Calculations on K3Sc3Te5Se (Cm) with DFT (PBEsol) (remark: doubtful) yield an electron effective mass of 0.61 m₀.

Calculations on Cs2HfCl4Br2 (I4/mmm) with r2SCAN+rVV10 (remark: doubtful) yield an orientationally averaged effective hole mass (harmonic average) of 1.385 m₀.

In the lab, CuAlS2 (I-42d) at ambient pressure shows a highest zone-centre phonon of 446 cm⁻¹ (single crystal, 300 K, Raman scattering). Calculations on CuAlS2 (P-4m2) (at 6 GPa) with DFT (r2SCAN) (remark: without LO-TO splitting) yield an ω_max(Γ) of 486 cm^-1.

With DFT (r2SCAN), we obtain for Sr2K2AsPO8 (Amm2) a calculated minimum direct energy gap of 4.752 eV.

Calculations on LiLaNCl (R3m) with hybrid DFT (HSE06) yield a calculated minimum direct energy gap of 3.462 eV.

Calculations on Ag2Sn3 (P-3m1) with HSEsol yield an electronic DOS in a window of about ±0.2 eV centered on the Fermi energy of 0.313 states/eV per atom.

With GLLB-SC, we obtain for MgCd3As8 (C222) an orientationally averaged effective hole mass (harmonic average) of 0.235 m₀.

Calculations on h-BN (P63/mmc) (+1.5% shear strain between [1-100] and [0001]) with rev-vdW-DF2 (remark: doubtful: the cell isn't fully relaxed) yield an E_strain of 0.035 meV/atom and a shear stress τ of 0.086 GPa.

With DFT (r2SCAN), we obtain for BaSr2InO (P4/mmm) a V/N of 29.9 Å³ per atom.

Calculations on Ba2GaTaO6 (Fm-3m) (on the lattice of Ba2InTaO6) with r2SCAN+D3(BJ)-ATM yield a calculated energy gap of 3.95 eV.

With hybrid DFT (HSE06), we obtain for BeHgZnTe3 (Imm2) a calculated minimum direct energy gap of 1.639 eV.

With DFT (PBEsol), we obtain for Zn8SeTe7 (P3m1) (remark: without LO-TO splitting) an ω_max(Γ) of 222 cm^-1.

Calculations on Mg4AlNbO8 (F-43m) with hybrid DFT (HSE06) yield a calculated minimum direct energy gap of 5.340 eV.

With MS2, we obtain for Na2LaBiS4 (P2/m) (remark: doubtful) an electron effective mass of 0.40 m₀.

With DFT-LDA, we obtain for SnSi5As8 (Pm) an electronic DOS in a window of about ±0.4 eV centered on the Fermi energy of 0.221 states/eV per atom.

Calculations on Ti2Pb (Cmcm) with WC yield an electronic DOS in a window of about ±0.2 eV centered on the Fermi energy of 1.233 states/eV per atom.

Measurements on BeO (P63mc) find a formation enthalpy of -610.9 kJ/mol (298 K). Calculations on BeO (P63/m) with GAM yield a formation energy of -2.09 eV/atom.

With optB88-vdW, we obtain for double perovskite NaLa2TaO6 a calculated minimum direct energy gap of 4.128 eV.

With DFT (r2SCAN), we obtain for w-InN (+3% shear strain between [1-100] and [0001]) an E_strain of 2.207 meV/atom and a shear stress τ of 1.512 GPa.

Calculations on Mg3SSeTe (Cm) with DFT (PBEsol) (remark: without LO-TO splitting) yield an ω_max(Γ) of 327 cm^-1.

With DFT (r2SCAN), we obtain for Zr3PtPd2Al3 (P-62m) a phonon-limited in-plane resistivity ρab at room temperature of 170.0 uOhm cm, a phonon-induced electrical resistivity in the c direction at room temperature of 55.31 uOhm cm, an electron-phonon coupling constant λ of 1.089 and a mean free path le of conduction electrons at room temperature of 2.519 nm.

Calculations on FrBrCl (C2/m) with DFT (PBEsol) yield a K0 of 9 GPa.

With DFT (r2SCAN), we obtain for Li5PS (P4/mmm) (-0.8% uniaxial strain along [001]) a lowest ω_opt(Γ) (< 0 if imaginary) of 159.8 cm^-1, an average electronic part of the relative permittivity of 5.195, a long-wavelength refractive index n∞ averaged over polarisation directions of 2.279 and a birefringence (ne − no) of -0.024.

With hybrid DFT (HSE06), we obtain for Ni3In2Ge (P6/mmm) (-2.4% biaxial strain in the (11-20) plane) a lowest ω_opt(Γ) (< 0 if imaginary) of -38.22 cm^-1.

Calculations on ZrRuRhGa (F-43m) (+2.25% shear strain between [110] and [001]) with HSEsol yield a calculated energy gap of 0.00 eV.

Calculations on IrPt2Al2 (P-3m1) (at 5 GPa) with vdW-DF3-opt1 yield a V/N of 14.9 Å³ per atom.

Calculations on Mg2Zn3S2SeTe2 (Cm) with DFT (r2SCAN) yield an orientationally averaged effective hole mass (harmonic average) of 0.540 m₀, a maximum phonon frequency at Γ (simulation cell) of 352.2 cm^-1 and a Zn5S2SeTe2–Mg5S2SeTe2 mixing energy (Cm endmembers as reference) of 25.02 meV/atom.

Calculations on SiGe3Te4I4 (P1) with rVV10 (remark: doubtful: it relaxed to a cell whose proportions differ from the given one's by over 8%) yield a calculated energy gap of 0.00 eV.

Calculations on HfTi2Mo (Immm) (on the lattice of HfTi2Cr) with DFT (PBEsol) yield a lowest ω_opt(Γ) (< 0 if imaginary) of 106.0 cm^-1.

With DFT (PBEsol), we obtain for BaMgPH (P63mc) a lowest ω_opt(Γ) (< 0 if imaginary) of 67.94 cm^-1, an average electronic part of the relative permittivity of 7.117 and a long-wavelength refractive index n∞ averaged over polarisation directions of 2.668.

Calculations on In2AsAlSb4 (Pm) with hybrid DFT (HSE06) (remark: doubtful: it includes the strain energy of another functional's geometry) yield a formation energy of -0.06 eV/atom.

With OFR2, we obtain for HfNi2B2 (Fmmm) an electronic DOS in a window of about ±0.4 eV centered on the Fermi energy of 0.534 states/eV per atom.